First-principles data

LDA gives IrFe4Ti (F-43m, no. 216) (up-up-down-down magnetic structure) an electronic DOS in a window of about ±0.2 eV centered on the Fermi energy of 1.580 states/eV per atom, a max. atomic spin moment ms of 1.251 μ_B and a relative energy ΔE (FM start = 0) of 79.44 meV per Fe atom.

N12 predicts that In5Ni (I4/mcm, no. 140) ((001) in-plane biaxial strain of +0.75%) has an electronic DOS in a window of about ±0.4 eV centered on the Fermi energy of 0.373 states/eV per atom.

HSE06 predicts that Cd3Zn2STe4 (Cm) has an elastic Debye temperature θD of 197.5 K.

PET-OMat-S (machine-learned potential) gives BiF3 (P63/mmc) a V/N of 13 Å3/atom. Measurements on BiF3 (Fm-3m) find a volume of 12.10 Å³/atom (295 K, diffraction).

PBEsol+DMFT gives Co2AgNi5 (P2) (-0.75% biaxial strain in the (001) plane) a maximum dynamically screened moment of a d shell in the paramagnetic state of 1.318 μ_B, a largest instantaneous d-electron local moment of 1.762 μ_B and a quasiparticle mass enhancement of 2.957.

MACE-MPA-0 (machine-learned potential) gives Al2GaInSb4 (P222, no. 16) (remark: without LO-TO splitting) a highest Γ-point phonon frequency of 230 1/cm.

MACE-MPA-0 (machine-learned potential) gives Sn4CuPdNi2 (P-3m1, no. 164) a formation enthalpy of -0.3 eV/atom.

HSE06 predicts that Pd4ZrHf3Ge4 (Cm, no. 8) (+0.5% [100] uniaxial strain) has a calculated VBM–CBM gap of 0.0 eV.

HSE06 predicts that FeMnGe (Pmmn, no. 59) (at 8 GPa) has a V/N of 14 Å3/atom.

SCAN+rVV10 gives Ga2Ir3Sr (P6/mmm, no. 191) (remark: doubtful) an electronic DOS in a window of about ±0.2 eV centered on the Fermi energy of 0.539 states/eV per atom.

PBEsol gives potassium tetrahydridozincate (I4/mmm, no. 139) a ρ_calc of 2.503 g/cm^3, a mean NN distance of 2.086 Å, a cell length a of 3.860 Å, a lattice constant c of 13.14 Å and an average distance from the Zn site to its 6 nearest neighbors of 1.889 Å.

HSE06 predicts that Mn6WMo2Si3 (C2/m, no. 12) has a calculated VBM–CBM gap of 0.0 eV.

DD-r2SCANH predicts that titanium orthosilicate (I4_1/a, no. 88) has a calculated minimum direct energy gap of 4.404 eV.

HSE06 gives BiRh4P3S4 (R3, no. 146) a calculated VBM–CBM gap of 1.7 eV.

MACE-MPA-0 (machine-learned potential) predicts that RhCaSe3 (Cmcm, no. 63) ((001) in-plane biaxial strain of -1%) has a V/N of 21 Å3/atom.

LDA gives BaAgZn6 (P4/mmm) an electronic DOS in a window of about ±0.2 eV centered on the Fermi energy of 0.497 states/eV per atom.